| Crystal | Space group | Case | Theory | Remark | Heat of formation [eV atom⁻¹] | measured |
|---|---|---|---|---|---|---|
| BaAl2Te4 | I422 | - | DFT (r2SCAN) | doubtful: it includes the strain energy of another functional's geometry | -1.06 | - |
| KSnO3 | P4mm | - | DFT-PBE | - | -1.16 | - |
| epsilon-Cu3Sb | Pmmn | - | DFT-PBE | - | 0.08 | Cu3Sb (phase not stated): formation enthalpy -2.5 kcal/mol (298 K) |
| YAl2InN4 | Cmmm | - | DFT-PBE | - | -0.58 | - |
| rhombohedral CdPbSeTe | R3m | - | SevenNet-0 (machine-learned potential) | - | -0.46 | - |
| orthorhombic ordered W0.25Mo0.75 | Cmmm | - | DFT-PBEsol | - | 0.00 | - |
| D03-ordered CoFe3 | - | - | PET-OMat-S (machine-learned potential) | - | -0.04 | - |
| rhombohedral ScSe2Tl | R-3m | - | LAK | doubtful: it includes the strain energy of another functional's geometry | -1.37 | - |
| orthorhombic CoGeNiSiV2 | I2_12_12_1 | - | BLYP | doubtful: it includes the strain energy of another functional's geometry | -0.30 | - |
| Hf2Ti2NbC3N2 | Imm2 | - | DFT (LDA) | doubtful: it includes the strain energy of another functional's geometry | -1.48 | - |
| In8SSe3Te4 | - | two-dimensional crystal | PET-OMat-S (machine-learned potential) | - | -0.42 | - |
| hexagonal GaTe | P63/mmc | - | DFT (LDA) | doubtful: it includes the strain energy of another functional's geometry | -0.30 | GaTe (C2/m): formation enthalpy -78.8 kJ/mol (298 K, calorimetry) |
| PdNi4 | R-3m | - | DFT-PBE | - | 0.06 | - |
| black orthorhombic CsI3Pb | - | - | DFT-PBE | - | -1.18 | formation enthalpy -538.9 kJ/mol (solution calorimetry in DMSO) |
| rhombohedral CdPbSe2 | R-3m | - | RPBE | doubtful: it includes the strain energy of another functional's geometry | -0.43 | - |
| PtNiGa2 | P4/mmm | - | DFT (LDA) | doubtful: it includes the strain energy of another functional's geometry | -0.40 | - |
| tetragonal As3Ca2Rb5 | I4/mmm | - | PET-MAD-S 1.6+D3(BJ) (machine-learned potential) | - | -0.75 | - |
| trigonal O3SZn4 | P3m1 | - | MACE-MPA-0 (machine-learned potential) | - | -1.29 | - |
| trigonal CaMg4O24PbS6 | P-3 | - | SevenNet-l3i5 (machine-learned potential) | - | -1.91 | - |
| InGa2N3 | Cm | - | MACE-MPA-0 (machine-learned potential) | - | -0.30 | - |
| monoclinic ordered W0.5Mo0.5Te2 | Cm | - | DFT (r2SCAN) | doubtful: it includes the strain energy of another functional's geometry | -0.19 | - |
| tetragonal Co2Fe3Mn3 | P-4m2 | - | DFT (LDA) | doubtful: it includes the strain energy of another functional's geometry | 0.13 | - |
| Ni2Al5 | C2/m | - | DFT (LDA) | doubtful: it includes the strain energy of another functional's geometry | -0.33 | - |
| orthorhombic ClK2Na2P | Pmn2_1 | - | DFT (r2SCAN) | doubtful: it includes the strain energy of another functional's geometry | -0.95 | - |
| rhombohedral ordered Sc0.5Al0.5N | R-3m | - | DFT-PBE | - | -1.49 | - |
| Janus SSeSn | - | - | PET-OMat-S (machine-learned potential) | doubtful: it includes the strain energy of another functional's geometry | -0.33 | - |
| rhombohedral BrClHf2N2 | R3m | - | PBE+D3(BJ) | - | -1.93 | - |
| orthorhombic I2SSb2Se | Pmc2_1 | - | PBE+D3 | - | -0.56 | - |
| orthorhombic GaSbTi | Fdd2 | - | rev-vdW-DF2 | doubtful: it includes the strain energy of another functional's geometry | -0.35 | - |
| Al4TaNb3Te16 | - | sheet | PET-MAD-S 1.6 (machine-learned potential) | - | -0.39 | - |
| HfSiO4 | P21/c | - | rSCAN | doubtful: it includes the strain energy of another functional's geometry | -3.16 | HfSiO4 (I41/amd): formation enthalpy -2050 kJ/mol, or -3.542 eV/atom (powder, 298 K, drop solution calorimetry) |
| cubic As2Mg3P4 | P-43m | - | DFT-PBE | - | -0.13 | - |